Simulation summary

DFT-r2SCAN run on Al2BeGeO6 [Pnma] finished: computed minimum vertical gap between the valence and conduction bands = 4.97 eV
DFT-r2SCAN run on Nb6PdAu [Pm-3], (201) surface finished: workfunction = 4.09 eV
r2SCAN+rVV10 run on Sr16Ge3As2Te7 [P1], (11-2) facet (remark: perhaps lowered by a distortion) finished: surface energy σ = 0.70 J/m^2
r2SCAN+rVV10 run on BiLiS2 [C2/c] finished: calculated density = 5.45 g/cm3, ΔE vs. competing phases = 5 meV/atom, crystal binding energy relative to isolated atoms = 3.43 eV atom⁻¹
DFT-r2SCAN run on Cu11La12Sb16 [P-4] finished: calculated density = 7.42 g/cm3, ΔE vs. competing phases = 5 meV/atom, crystal binding energy relative to isolated atoms = 4.32 eV atom⁻¹, density of states at the Fermi level = 0.20 per eV per atom
r2SCAN+rVV10 run on Cs7AsTe2 [P21/m] finished: calculated density = 4.10 g/cm3, ΔE vs. competing phases = 12 meV/atom, crystal binding energy relative to isolated atoms = 2.28 eV atom⁻¹
DFT-HSE06 run on CdPtO4H2 [C2/c] finished: computed Eg = 3.78 eV
DFT-r2SCAN run on Li2WO4·H2O [Pna21] finished: net spin moment = 0.00 Bohr magnetons per atom
DFT-r2SCAN run on Ir2Ru2V [C2/c] finished: calculated density = 15.50 g/cm3, ΔE vs. competing phases = 49 meV/atom, crystal binding energy relative to isolated atoms = 6.60 eV atom⁻¹, density of states at the Fermi level = 0.89 per eV per atom
r2SCAN+rVV10 run on TaS3 [P21/m] finished: mean atomic volume = 18.1 Å3/atom; vs expt.: TaS3 (C2/m): volume = 19.46 Å³/atom (293 K, diffraction)
DD-r2SCANH with spin-orbit coupling run on Al2InSb3 [P63mc] finished: computed Eg = 1.25 eV
DFT-r2SCAN run on Fe4MnTiSi2 [R-3m] finished: modulus of elasticity in shear = 155 GPa, Young's modulus of elasticity = 383 GPa